Calculated properties

Ba<sub>2</sub>OS (R-3m) by DFT (PBEsol) → lattice constant a 4.149 angstrom, unit-cell parameter c 20.62 angstrom, theoretical density 5.229 g/cm³, nearest-neighbor distance averaged over all atoms 2.887 angstrom, shortest Ba–neighbor distance in the first coordination shell 2.821 angstrom, longest Ba bond length in the first coordination shell 3.087 angstrom
Co<sub>3</sub>NiSi<sub>8</sub> (Pmmm), +1.5% uniaxial strain along [100] by GFN1-xTB (tight binding) → strain energy 1.084 meV atom⁻¹, longitudinal stress in uniaxial tension (+) or compression (−) 1.864 GPa
RuSi<sub>2</sub> (I4/mmm) by DFT (PBEsol) → mean atomic volume 13.0 Å³/atom
Al<sub>3</sub>As<sub>2</sub>Sb (P3m1), +0.5% biaxial strain in the (0001) plane by SevenNet-0+D3(BJ) (machine-learned potential) → mean atomic volume 24.9 Å³/atom
AlGaCuS<sub>4</sub>, two-dimensional structure by DFT (PBE) → formation enthalpy -0.59 eV/atom
MgCdZn2S4 (Pm) by DFT (PBEsol) → ⟨d⟩ from the S site to its 4 NNs 2.407 angstrom
rock-salt scandium mononitride, at 5 GPa by PET-OMAD-S (machine-learned potential) → mean atomic volume 10.9 Å³/atom; vs experiment: ScN (Fm-3m) at ambient pressure: volume = 10.94 Å³/atom (diffraction)
Pb3SnTi2O9 (Cm) by r²SCAN+SOC (remark: doubtful) → m<sub>e</sub>* 1.60 m₀